Simulation summary

Compound	Space group	System	Functional	Remark	Result	observed
K3ScCl6	R-3, no. 148	under uniaxial strain of +2.4% in the [0001] direction	HSE06+BSE	-	binding energy of the lowest direct exciton 2.362 eV; energy of the lowest bright exciton 3.926 eV; refractive index at 589 nm with excitons 1.752	-
SrSbAs2	C2/m, no. 12	-	r2SCAN+D3(BJ)	-	energy of mixing from SrSb3 and SrAs3 in the C2/m structure 11.69 meV/atom	-
Rb3ScAl2Sb3H3	R3, no. 146	-	HSE06	-	volume 28.6 Å³/atom	-
chalcostibite CuSbS2	-	-2.4% equibiaxial strain in (001)	PBEsol	without LO-TO splitting	top optical phonon 356 cm-1	CuSbS2 (chalcostibite, Pnma): highest zone-centre phonon 335 cm⁻¹ (film, Raman)
ordered CdSe0.5Te0.5	P3m1, no. 156	-	PET-MAD-S 1.6 (machine-learned potential)	-	mean lattice thermal conductivity at 300 K 3.150 W/(m K); lattice thermal conductivity across the c axis at 300 K 3.177 W/(m K); lattice thermal conductivity along the c axis at 300 K 3.095 W/(m K); mean lattice thermal conductivity at 300 K with a single isotope of each element 3.189 W/(m K)	-
NbWSi	Pnma, no. 62	-	PBEsol	-	density of states within about 0.4 eV of the Fermi level 0.611 states/eV per atom; shear modulus (Hill average) 104.1 GPa; Young's modulus (Hill average) 272.8 GPa; Poisson's ratio (Hill average) 0.311; longitudinal speed of sound in a polycrystal 5.864 km/s; transverse speed of sound in a polycrystal 3.073 km/s	-
ordered AlAs0.5Sb0.5	P3m1, no. 156	-	r2SCAN	-	lattice constant a 4.180 Å; lattice constant c 6.903 Å; density 3.985 g/cm³; mean distance to the nearest neighbour 2.522 Å; shortest distance from Al to its first shell of neighbours 2.473 Å; longest distance from Al to its first shell of neighbours 2.674 Å	-
Hf2ZrRuN4	P-6m2	-	PET-MAD-S 1.6 (machine-learned potential)	-	lowest optical phonon at the zone centre (negative if imaginary) -327.7 cm⁻¹	-
TaZrS3Te	P3m1, no. 156	same cell size and shape as TaMoS3Te	rVV10	-	lowest optical phonon at the zone centre (negative if imaginary) 23.19 cm⁻¹	-
Cs2SN2	R-3m, no. 166	-	MS-PBEl	-	hole mass (harmonic mean over directions) 2.326 m_e	-
MgZn2S2Te	Imm2, no. 44	-	RS-DDH+SOC	-	calculated band gap 2.29 eV	-
21R-SiC	R3m, no. 160	+3.6% strain along [1-100], no Poisson relaxation	GFN1-xTB (tight binding)	-	calculated band gap 2.08 eV	unstrained SiC (21R, R3m): band gap 2.86 eV (exciton energy gap, at 4.2 or 6 K)
RbVBr6	C2/m, no. 12	-	HSE06	without LO-TO splitting	top optical phonon 256 cm-1	-
CaPtNiGa2	I-4m2	-	PBEsol	-	density of states within about 0.2 eV of the Fermi level 0.472 states/eV per atom; shear modulus (Hill average) 35.57 GPa; Young's modulus (Hill average) 95.12 GPa; elastic constant C11 115.9 GPa; elastic constant C12 77.86 GPa; elastic constant C13 87.02 GPa	-
Cr6O	P-31m	-	PBEsol	-	energy of formation -0.14 eV/atom	-
NaPt2Se3	R-3m, no. 166	-	LDA	-	volume 21.8 Å³/atom	-
Cs2PoI6	I4/m, no. 87	(001) plane strained biaxially by +4.5%, remaining dimensions unchanged	HSE06	-	calculated smallest direct gap 2.483 eV	-
BeCN2	I-4m2, no. 119	under uniaxial strain of +1% in the [001] direction	r2SCAN	-	mean transverse strain -0.350 %	-
PtNi4	I4/m, no. 87	under uniaxial strain of -1.5% in the [110] direction	N12	-	net moment 0.54 μB/atom	-
Ca2PtAu	Fm-3m, no. 225	-	HSE06	-	volume 22.8 Å³/atom	-
ordered Hf0.25Zr0.75C	I4/mmm, no. 139	-	SG4	-	volume 12.6 Å³/atom	-
BaCu2GeS4	P3121	at 1 GPa	PBEsol	-	calculated band gap 1.13 eV	BaCu2GeS4 (P3121) at ambient pressure: band gap 2.49 eV (UV-vis diffuse reflectance)
Zn2Ni3Si	R-3m, no. 166	-	r2SCAN	without LO-TO splitting	top optical phonon 510 cm-1	-
ordered Ca5Mg0.5Cd0.5	I4/mmm, no. 139	-	HSEsol	-	volume 38.0 Å³/atom	-
ZnCN2	R-3m, no. 166	-	DD-r2SCANH	-	calculated band gap 4.11 eV	ZnCN2 (I-42d): band gap 4.32 eV (indirect gap)
K2TlGaSe6	Cm, no. 8	-	HISS	-	volume 30.2 Å³/atom	-
CuPd2Sn	Fm-3m, no. 225	same cell size and shape as HfPd2Sn	PBEsol	without LO-TO splitting	top optical phonon 125 cm-1	-
ordered Sc0.5Al0.5N	P4/mmm, no. 123	under 8 GPa pressure	PBEsol on HSE06 bands + spin-orbit coupling	-	electron mobility at 300 K (mean over directions) 512.5 cm²/(V s); electron mobility at 300 K (in the basal plane) 730.2 cm²/(V s); electron mobility at 300 K (along c) 77.03 cm²/(V s); hole mobility at 300 K (mean over directions) 306.6 cm²/(V s); hole mobility at 300 K (in the basal plane) 396.8 cm²/(V s); hole mobility at 300 K (along c) 126.1 cm²/(V s)	-
MgTiAuAg	F-43m, no. 216	-	r2SCAN+SOC	-	volume 17.1 Å³/atom	-
K2ZrO3	Cmmm, no. 65	-	HSE06	-	energy of formation -2.38 eV/atom	-
NaFeO6Br	P312, no. 149	same cell size and shape as NaFeO6I	HSE06	without LO-TO splitting	top optical phonon 706 cm-1	-
AgCu2Zn4	I4/mmm	on the lattice of MgCu2Zn4	PBEsol	-	density of states within about 0.2 eV of the Fermi level 0.229 states/eV per atom	-